Computed values

WC gives CdSnN2 [I-42d] (remark: without LO-TO splitting) a highest-frequency Γ mode without LO–TO splitting of 631 1/cm.
r2SCAN gives Ti3W2Al [P4/mmm] a cell volume per atom of 16 Å^3/atom.
PBEsol gives Ca2ScNbO6 [Fm-3m] an effective mass of electrons of 0.56 m₀.
r2SCAN gives Nb2CSb [R-3m] a ρλ perpendicular to the c-axis of 9.157 10⁻¹⁶ Ω m² and a (ρλ)_c of 13.68 10⁻¹⁶ Ω m².
r2SCAN predicts that VCr2 [I4/mmm] has an E_form of 0.1 eV per atom.
Experimentally, ScVO4 (I41/amd) has a volume of 11.72 Å³/atom (diffraction). PBEsol gives ScVO4 [P2/c] a cell volume per atom of 10 Å^3/atom.
r2SCAN predicts that Ag2PS4 [I-42m] has a calculated density of 3.769 g/cm^3, a mean distance to the closest neighbouring atom of 2.180 Å, a length of lattice vector a of 6.434 Å and a ⟨d⟩ from the Ag site to its 4 NNs of 2.520 Å.
HSE06 predicts that SrS3 [P-421m] has an orientationally averaged effective hole mass (harmonic average) of 1.333 m₀.
r2SCAN predicts that Zr4Mo [I4/m] has a near-Fermi-level density of states (DOS, window half-width ≈ 0.2 eV) of 1.169 states/eV per atom, a polarization-averaged intraband plasma energy of 4.146 eV, an in-plane Drude plasma frequency of 3.996 eV, an unscreened plasma frequency along c of 4.430 eV, an orientationally averaged ρλ figure of merit of 10.72 10⁻¹⁶ Ω m² and a ρλ perpendicular to the c-axis of 11.92 10⁻¹⁶ Ω m².
HSE06 predicts that AgNiIn3 [P3m1] has a calculated VBM–CBM gap of 0.0 eV.
vdW-DF2 gives SrO2 [Immm] (keeping the CaO2 lattice) a lowest Γ-point phonon frequency excluding acoustic modes (imaginary reported as negative) of 250.6 1/cm.
Experiment gives CMo2 (hexagonal, L'3 type, P63/mmc) a band gap of 0 eV (a metal, no gap). N12-SX gives CMo2 [P-3m1] a calculated VBM–CBM gap of 0.0 eV.
HSE06 gives Ca2ZrSnN4 [P2/m] a cell volume per atom of 13 Å^3/atom.
vdW-DF-cx predicts that HfMoPt4 [Pmmm] has a near-Fermi-level density of states (DOS, window half-width ≈ 0.2 eV) of 0.570 states/eV per atom.
PBEsol predicts that Ca4GeTe5 [I4] has a Debye temperature ΘD from the average sound velocity of 243.1 K.
r2SCAN gives Ta2PdSb3 [P-4m2] a cell volume per atom of 20 Å^3/atom.
PBEsol predicts that Ag3PtCu2Al2 [Fmmm] has a calculated VBM–CBM gap of 0.0 eV.
In experiments on CuAlO2 (R-3m), the volume is 10.04 Å³/atom (diffraction). PET-OMAD-S (machine-learned potential) predicts that delafossite CuAlO2 [R-3m] has a cell volume per atom of 10 Å^3/atom.
r2SCAN gives MoZn2Al [P4/mmm] a lowest Γ-point phonon frequency excluding acoustic modes (imaginary reported as negative) of 169.4 1/cm.
MACE-MPA-0 (machine-learned potential) gives LiAg2Ga3O6 [C2/m] an E_form of -1.5 eV per atom.
SevenNet-0 (machine-learned potential) gives NbNi2 [Cmcm] (+0.8% biaxial strain in the (001) plane) (remark: without LO-TO splitting) a highest-frequency Γ mode without LO–TO splitting of 235 1/cm.
HSE06 predicts that Au3VSe4 [P-43m] has a length of lattice vector a of 6.057 Å, a calculated density of 7.156 g/cm^3, a mean distance to the closest neighbouring atom of 2.451 Å, a minimum first-shell coordination distance d_min of Se of 2.389 Å and a longest Se–X distance (X = first-shell neighbor) of 2.555 Å.
r2SCAN+SOC gives SrYAl4 [F-43m] (-0.5% biaxial strain in the (110) plane) a near-Fermi-level density of states (DOS, window half-width ≈ 0.2 eV) of 0.540 states/eV per atom, an E(ε) − E(0) of 0.473 meV per atom and a mean in-plane stress σ∥ (positive = tensile) of -0.754 GPa.
mBEEF gives CdSnTe2 [R-3m] (keeping the MgSnTe2 lattice) a near-Fermi-level density of states (DOS, window half-width ≈ 0.2 eV) of 0.246 states/eV per atom and an avg. Fermi velocity vF of 6.015 10⁵ m/s.